Simulation summary

* WTe₂, free-standing 2D crystal: DFT-PBEsol CBM depth below vacuum 3.55 eV
* CuCo (space group P6̄m2), uniaxial [112̄0] strain of +1.6%: PET-OMat-S (machine-learned potential) strain-induced change in total energy 1.541 meV atom⁻¹, uniaxial stress (+ tensile, − compressive) 2.631 GPa
* Ni₄RhRuMg₂C₂ (space group I4/mmm): PET-OMat-S (machine-learned potential) C44 75.20 GPa
* β-quartz SiO₂: BKS (force field) energy relative to the I4/mmm phase -100.0 meV atom⁻¹
* V₃NbO₈ (space group Pmmm), +4.5% shear deformation between [100] and [010]: DFT-PBEsol avg. NN distance r_NN 1.925 Å, shortest O nearest-neighbour distance 1.905 Å, longest O–X distance (X = first-shell neighbor) 1.979 Å
* cubic VSrO₃, +0.5% (111) biaxial strain: PW91 magnetic moment 0.00 μB per atom
* Ti₃TaSi₄ (space group Pmmm): DFT-PBEsol formation energy from the elements -0.54 eV atom⁻¹
* Fe₃PdCo₃ (space group R3): revPBE V/N 12.3 Å^3/atom
* ordered Pb₃P₀.₅As₁.₅ (space group R3̄m), +1.5% (0001) biaxial strain: DFT-PBE V/N 34.3 Å^3/atom
* CoHfBe₂ (space group Fm3̄m): MACE-MPA-0 (machine-learned potential) formation energy from the elements -0.12 eV atom⁻¹
* Mn₃MgLi₂O₈ (space group R3̄m), uniaxial [0001] strain of +2.4%: PET-OMat-S (machine-learned potential) strain-induced change in total energy 2.730 meV atom⁻¹, uniaxial stress (+ tensile, − compressive) 3.483 GPa
* CuAu-ordered GaAs₀.₅Sb₀.₅ (space group P4̄m2): optB88-vdW bulk modulus K 51 GPa
* TaZrSi₂ (space group Pmmm): DFT-PBEsol V/N 16.4 Å^3/atom
* AlBNP (space group P3m1): MACE-MPA-0 (machine-learned potential) C44 56.43 GPa, Poisson's ratio ν_H in the Hill approximation 0.261, speed of sound (longitudinal, polycrystalline) 8.746 km s⁻¹, polycrystalline shear wave velocity 4.972 km s⁻¹, Debye temperature Θ_D from the average sound velocity 724.1 K
* BiNa₃ (space group Fm3̄m): RPBE V/N 30.0 Å^3/atom
* WNbS₄ (space group Cm): GFN1-xTB (tight binding) (remark: without LO-TO splitting) highest Γ-point phonon frequency 399 1/cm
* A7 Sb: DFT-PBE maximum zone-centre vibrational frequency of the computational cell 150.4 1/cm
* t-HfO₂: revTPSS lowest zone-center optical phonon frequency (negative if imaginary) 97.15 1/cm
* MoW₂S₃Se₃, free-standing 2D crystal: HSE06@PBE (remark: doubtful) CBM depth below vacuum 3.35 eV
* WRuO₅ (space group I4mm), +1.5% shear deformation between [100] and [001]: PET-OMat-S (machine-learned potential) strain-induced change in total energy 0.253 meV atom⁻¹, shearing stress 0.271 GPa
* ordered In₀.₅Ga₀.₂₅Al₀.₂₅Sb (space group Pm): PET-OMat-S (machine-learned potential) V/N 33.2 Å^3/atom
* In₂Cu₃ScO₆ (space group C2/m): MACE-MPA-0 (machine-learned potential) bulk modulus K 115 GPa
* ordered Cd₀.₂Zn₀.₈Se (space group I4̄m2): DFT-r2SCAN direction-averaged hole mass m_h (harmonic mean) 0.269 m_e
* NbLaBa₂O₆ (space group Pmm2): SevenNet-0 (machine-learned potential) V/N 18.9 Å^3/atom; vs experimental value: NbLaBa2O6 (C2/m): volume = 16.10 Å³/atom (diffraction)